| compound | symmetry | case | method | remark | result | measured |
|---|---|---|---|---|---|---|
| NaCl-type LaAs | - | pressurized to 2 GPa | WC | doubtful | density of states within about 0.2 eV of the Fermi energy 0.122 states/eV per atom | - |
| MoSnTe4 | P-6m2 | - | LDA (VWN) | - | density of states within about 0.2 eV of the Fermi energy 0.397 states/eV per atom | - |
| SnSi5 | P31m | - | PBE | - | bulk modulus K 76 GPa | - |
| LaAlO3 | I4/mcm | shear strain of +3% between the [110] and [001] directions | r2SCAN | - | mean nearest-neighbour distance 2.022 angstrom; shortest Al–neighbor distance in the first coordination shell 1.898 angstrom; largest Al–ligand distance in the first coordination shell 1.906 angstrom | - |
| NiVN2Br2 | P-6m2 | on the lattice of FeVN2Br2 | rev-vdW-DF2 | - | density of states within about 0.2 eV of the Fermi energy 0.845 states/eV per atom; electron spin polarization in an energy window around EF -13.69 %; maximum site-projected spin moment 1.186 μ_B | - |
| ordered Ba0.5Sr0.5TiO3 | Fm-3m | - | PBEsol | - | calculated Eg (direct) 1.857 eV | Ba0.5Sr0.5TiO3 (alloy, Pm-3m): smallest direct gap = 3.96 eV (film, optical transmittance) |
| Ta2CuAl5 | P4/mmm | - | PBE | - | atomic volume 15.8 A^3/atom | - |
| ordered PtGe0.25Si0.75 | Pm | biaxially strained by -1.2% in the (100) plane | PBE | - | cell length a 5.788 angstrom; lattice parameter b 3.615 angstrom; lattice parameter c 5.960 angstrom; density 12.48 g/cc; mean nearest-neighbour distance 2.446 angstrom; shortest Pt–neighbor distance in the first coordination shell 2.426 angstrom | - |
| h-BN | P6_3/mmc | +1.5% [1-100] uniaxial strain | rVV10 | - | E_strain 5.102 meV/atom; uniaxial stress (+ tensile, − compressive) 11.96 GPa | - |
| TiNbO4 | P2_1 | - | PBE | - | avg. NN distance at the Ti site (7 neighbors) 2.172 angstrom | - |
| ordered PbGe2.5Si2.5 | Pm | - | PBEsol | - | heat of formation 0.21 eV per atom | - |
| NbCo | Pm-3m | - | PBEsol | - | density of states within about 0.4 eV of the Fermi energy 1.144 states/eV per atom; maximum site-projected spin moment 1.125 μ_B | - |